Calculated properties

With PET-OMat-S (machine-learned potential), we obtain for Ta$_{3}$Nb$_{5}$P$_{8}$ (tantalum niobium phosphide) (P3m1, trigonal) an E$_{form}$ of -1.0 eV/atom.

With PBE, we obtain for Ge$_{2}$SSe (R$\bar{3}$m, rhombohedral) an E$_{form}$ of -0.2 eV/atom.

Calculations on Zn$_{2}$FeSi (zinc iron silicide) (Fm$\bar{3}$m, cubic) with SevenNet-l3i5 (machine-learned potential) (remark: not the ground state) yield an E$_{form}$ of 0.2 eV/atom.

Calculations on CMoNTa (R3m, rhombohedral) with PBEsol yield an E$_{form}$ of -0.6 eV/atom.

With PBE, we obtain for Hf$_{2}$ZrTiO$_{8}$ (hafnium zirconium titanium oxide) (P$\bar{4}$m2, tetragonal) an E$_{form}$ of -3.3 eV/atom.

With PBE+U, we obtain for Mn$_{2}$Cr$_{3}$FeO$_{8}$ (manganese chromium iron oxide) (R$\bar{3}$m, rhombohedral) an E$_{form}$ of -2.2 eV/atom.

Calculations on Nb$_{3}$Sn intermetallic (Pm$\bar{3}$m, cubic) with PET-MAD-S 1.6 (machine-learned potential) yield an E$_{form}$ of -0.1 eV/atom. In experiments on NbSn0.3333 (alloy, Pm-3n), the formation enthalpy is -21.59 kJ/mol (298 K, Knudsen effusion mass spectrometry at high temperature).

Calculations on Cr$_{7}$Ag$_{6}$O$_{14}$ (chromium silver oxide) (R$\bar{3}$, rhombohedral) with PBE+U yield an E$_{form}$ of -1.6 eV/atom.

With r²SCAN+rVV10, we obtain for CHfN$_{2}$W$_{2}$ (P3m1, trigonal) (remark: doubtful: it includes the strain energy of another functional's geometry) an E$_{form}$ of -0.5 eV/atom.

With PBEsol, we obtain for Ge$_{5}$N$_{8}$Si (Pm, monoclinic) (remark: doubtful) an E$_{form}$ of -0.3 eV/atom.

Calculations on SnZnSSe (P-6m2) with PET-OMat-S (machine-learned potential) (remark: doubtful: it includes the strain energy of another functional's geometry) yield an E$_{form}$ of -0.4 eV/atom.

With MACE-MPA-0 (machine-learned potential), we obtain for Hg$_{2}$STe (R$\bar{3}$m, rhombohedral) an E$_{form}$ of 0.0 eV/atom.